Computed values

formula	space group	system	method	remark	maximum zone-center phonon frequency (no LO-TO splitting) [cm-1]	measured
rhombohedral KN3	R-3m	-	WC	without LO-TO splitting	2069	KN3 (I4/mcm): highest zone-centre phonon 2002 cm⁻¹ (infrared)
hexagonal Ru3W	P6_3/mmc	-	r2SCAN	without LO-TO splitting	250	-
trigonal InLuY2Mg2	P-3m1	(0001) plane strained biaxially by +0.75%	HSE06	without LO-TO splitting	241	-
orthorhombic Zn2Mg2S3Te	Amm2	at 4 GPa	HSE06	without LO-TO splitting	418	-
tetragonal Ga2InMg9	P4/mmm	-	SevenNet-0 (machine-learned potential)	without LO-TO splitting	223	-
ZrPdAuSn	F-43m	on the lattice of ZrPdCuSn	r2SCAN	without LO-TO splitting	175	-
tetragonal In2K3Br5	I4/mmm	[110]–[001] shear strain: +1.12%	CAM-B3LYP	without LO-TO splitting	135	-
tetragonal Pt2Mg2Ca	I4/mmm	-	PBEsol	without LO-TO splitting	328	-
Ti2Sn	I4/mmm	-	HSE06	without LO-TO splitting	282	-
rhombohedral NaSbSe2	R-3m	(11-20) plane strained biaxially by -1.5%	HSE06	without LO-TO splitting	198	-
tetragonal AgKO	P4/nmm	-	PBEsol	without LO-TO splitting	322	-
tetragonal In3BN2P2	P-4m2	(001) plane strained biaxially by -0.75%	PET-OMAD-S (machine-learned potential)	without LO-TO splitting	644	-
K2YInO4	P2/m	-	PBEsol	without LO-TO splitting	498	-
cubic InIrZrMg	F-43m	-	PET-OMAD-S (machine-learned potential)	without LO-TO splitting	289	-
tetragonal PdTaTi2	P4/mmm	-	EAM (force field)	without LO-TO splitting	225	-
cubic Cu3P	Pm-3m	-	SevenNet-l3i5 (machine-learned potential)	without LO-TO splitting	507	-
cubic CuPd2Zn	Fm-3m	(110) plane strained biaxially by -0.8%	PBEsol	without LO-TO splitting	231	-
K3ScNb2O8	P-3m1	-	MACE-MPA-0 (machine-learned potential)	without LO-TO splitting	858	-
AgAl2O3I	Cm	-	SevenNet-0 (machine-learned potential)	doubtful: it relaxed to a cell whose proportions differ from the given one's by over 8%; without LO-TO splitting	858	-
tetragonal AuNi2Y3	P4/mmm	lattice parameters set to Y3Ni2Cu values	r2SCAN	without LO-TO splitting	191	-
MgCd2Zn2S5	R3m	-	PET-MAD-S 1.6 (machine-learned potential)	without LO-TO splitting	396	-
rhombohedral CrSiTe3	R-3	-	PET-OMat-S+D3(BJ) (machine-learned potential)	without LO-TO splitting	500	highest zone-centre phonon 518.4 cm⁻¹ (single crystal, high-resolution Raman)
Zn5S3Te2	C2	+1.5% uniaxial strain along [010]	HSE06	without LO-TO splitting	304	-
orthorhombic FeB	Cmcm	[100]–[001] shear strain: +6.75%	BEEF-vdW	without LO-TO splitting	801	-